DFT-HSE06 predicts that the (11-20) surface of SnGe4Si (P3m1) (8.3 Å film, hydrogen-capped) has a calculated E$_{g}$ (direct) of 1.810 eV. DFT-HSE06 gives the (010) surface of marcasite-type OsP2 (Pnnm) (11.8 Å film) a calculated E$_{g}$ (direct) of 1.320 eV. RPBE+D3 predicts that a (010)-oriented GaAl$_{2}$PAs$_{2}$ surface (Imm2) (thickness t = 12.0 Å) has a calculated E$_{g}$ (direct) of 1.726 eV. DFT-PBE predicts that cubic potassium antimonide has a calculated E$_{g}$ (direct) of 0.879 eV. Experimentally, K3Sb (Fm-3m) has a band gap of 1.4 eV (cubic, p-type photocathode). DFT-PBEsol gives an isolated sheet of ordered GeS$_{0.5}$Se$_{0.5}$ (P2$_{1}$/m) (4 ML) a calculated E$_{g}$ (direct) of 1.119 eV. Experiment gives bulk GeS0.5Se0.5 (alloy, Pnma) a smallest direct gap of 1.38 eV (polarised absorption and photoreflectance). PBE0@PBE predicts that a (110)-oriented cubic zinc sulphide surface (thickness t = 9.5 Å) has a calculated E$_{g}$ (direct) of 4.353 eV. In the lab, bulk ZnS (sphalerite, F-43m) shows a band gap of 3.6 eV (at Γ). GLLB-SC predicts that a (0001)-oriented film of carbon dioxide (approximately 8 Å thick) has a calculated E$_{g}$ (direct) of 8.889 eV. HSE06@PBE gives a (100)-oriented monoclinic GaAlO$_{3}$ surface (C2/m) (thickness t = 17.7 Å) a calculated E$_{g}$ (direct) of 5.158 eV. In the lab, GaAlO3 (alloy, R-3c) shows a band gap of 6.45 eV (film, XPS energy-loss onset). WC gives a (100)-oriented Mg$_{3}$F$_{2}$Br$_{4}$ surface (I4/mmm) (thickness t = 3.9 Å) a calculated E$_{g}$ (direct) of 2.775 eV. DFT-PBEsol gives a (11-20)-oriented Ga$_{2}$NP surface (P3m1) (thickness t = 7.0 Å) a calculated E$_{g}$ (direct) of 1.089 eV. DFT-HSE06 predicts that ordered Sn$_{0.5}$Si$_{0.5}$C (R3m) has a calculated E$_{g}$ (direct) of 3.065 eV. DFT-PBE gives a (100)-oriented ordered Hf$_{0.5}$Ti$_{0.5}$O$_{2}$ surface (C2/m) (thickness t = 5.0 Å) a calculated E$_{g}$ (direct) of 2.408 eV. HSE06@PBE gives the (111) surface of CaF2 (Fm-3m) (9.4 Å film) a calculated E$_{g}$ (direct) of 8.962 eV. In experiments on bulk CaF2 (fluorite, Fm-3m), the smallest direct gap is 11.7 eV (single crystal, Γ15-Γ1 interband transition, above exciton peak, reflection spectra). HSEsol predicts that an isolated sheet of indium monosulfide (P-6m2) (1L) has a calculated E$_{g}$ (direct) of 2.836 eV. In experiments on bulk InS (orthorhombic, Pnnm), the smallest direct gap is 2.58 eV (single crystal, 10 K, optical absorption). HSE06@PBE gives an isolated sheet of hexagonal gallium(II) sulfide (2 ML) a calculated E$_{g}$ (direct) of 3.043 eV. In the lab, bulk GaS (P63/mmc) shows a smallest direct gap of 2.92 eV (modulated reflectance at room temperature). HSE06@PBE predicts that a (010)-oriented ordered Ga$_{0.2}$Al$_{0.8}$As surface (Cm) (thickness t = 8.0 Å) has a calculated E$_{g}$ (direct) of 2.134 eV.